{"formula": "ScPb2TaO6", "sg": "Imm2", "case": "100% unlike-species pairs, Pmm2 ordering", "xc": "MACE-MPA-0 (machine-learned potential)", "atomic volume [Å³ per atom]": 14.2}
{"formula": "orthorhombic PtSi", "case": "ε_[010] = +1%, uniaxial", "observed": "unstrained PtSi (Pnma): volume = 14.95 Å³/atom (diffraction)", "xc": "PBEsol", "atomic volume [Å³ per atom]": 14.9}
{"formula": "CsAu3O2", "sg": "P-3m1", "xc": "PBE+U", "atomic volume [Å³ per atom]": 28.8}
{"formula": "NaLiBa6N2", "sg": "P-6m2", "xc": "RPBE", "atomic volume [Å³ per atom]": 41.5}
{"formula": "InGaSeTe", "sg": "R3m", "xc": "PET-OMAD-S+D3(BJ) (machine-learned potential)", "atomic volume [Å³ per atom]": 27.6}
{"formula": "Pb4SnSe4Te", "sg": "R3m", "xc": "GFN1-xTB (tight binding)", "atomic volume [Å³ per atom]": 25.9}
{"formula": "KCuMnF6", "sg": "P-1", "xc": "PBE+U", "atomic volume [Å³ per atom]": 16.1}
{"formula": "MgCdS2", "sg": "I-42d", "xc": "PBEsol", "atomic volume [Å³ per atom]": 23.6}
{"formula": "K4CuCrS4", "sg": "I222", "xc": "PBEsol", "atomic volume [Å³ per atom]": 24.9}
{"formula": "Ti2SiGe", "sg": "P21/m", "case": "+0.5% equibiaxial strain in (001)", "xc": "PBEsol", "atomic volume [Å³ per atom]": 15.1}
{"formula": "18R-ZnS", "observed": "ZnS (8-layer polytype, P63mc): volume = 19.71 Å³/atom (diffraction)", "xc": "Stillinger-Weber (force field)", "atomic volume [Å³ per atom]": 19.7}
{"formula": "luzonite-type In3GaAs4", "sg": "P-43m", "case": "+1.5% equibiaxial strain in (001)", "xc": "PET-OMat-S (machine-learned potential)", "atomic volume [Å³ per atom]": 28.5}
{"formula": "Te2MoO9", "sg": "P-3m1", "case": "under 6 GPa pressure", "xc": "PBEsol", "atomic volume [Å³ per atom]": 13.2}
{"formula": "Pt3NiGeSi3", "sg": "Pm", "case": "under 7.5 GPa pressure", "xc": "PET-OMat-S (machine-learned potential)", "atomic volume [Å³ per atom]": 14.3}
{"formula": "NiAs2O6", "sg": "P-31m", "xc": "LDA", "atomic volume [Å³ per atom]": 9.4}
{"formula": "Rh", "sg": "Fm-3m", "observed": "volume = 13.75 Å³/atom (diffraction)", "xc": "LDA", "atomic volume [Å³ per atom]": 13.3}